## FeSi-type osmium monosilicide
HSE results
calculated lowest direct band-gap energy E_dir: 1.206 eV
experimental value: band gap 0.34 eV (cubic)

## MgTiS₃ (P1), strained +1.5% in shear between [100] and [010]
LDA results
remark: doubtful: the gap is so narrow that the bands may be crossed or inverted
calculated lowest direct band-gap energy E_dir: 0.139 eV

## GaAl₂N₃ (P3m1)
HSE06@PBE results
calculated lowest direct band-gap energy E_dir: 4.338 eV
experimental value: GaAl2N3 (alloy, P63mc): band gap 4.87 eV (film, optical transmittance and reflectance)

## Cd₂Zn₂S₃Te (P3m1)
HSE results
calculated lowest direct band-gap energy E_dir: 0.422 eV

## Ge₂PBr, atomically thin sheet, uniaxially strained by -1.2% along a shortest lattice vector
SCAN results
calculated lowest direct band-gap energy E_dir: 1.558 eV

## Cu₄TiS₄ (I4̄2m), at 5 gigapascals
HSE03 results
calculated lowest direct band-gap energy E_dir: 2.562 eV

## ordered In₀.₇₅Ga₀.₂₅P (P3m1), under uniaxial strain of +1% in the [11̄00] direction
r²SCAN results
calculated lowest direct band-gap energy E_dir: 0.680 eV
experimental value: In0.75Ga0.25P (P63mc): band gap 1.6 eV (nanostructure, 10 K, photoluminescence assigned to band-to-band emission)

## fluorite TiO2 (Fm-3m)
r²SCAN results
calculated lowest direct band-gap energy E_dir: 2.227 eV
experimental value: TiO2 (anatase, I41/amd): smallest direct gap 3.5 eV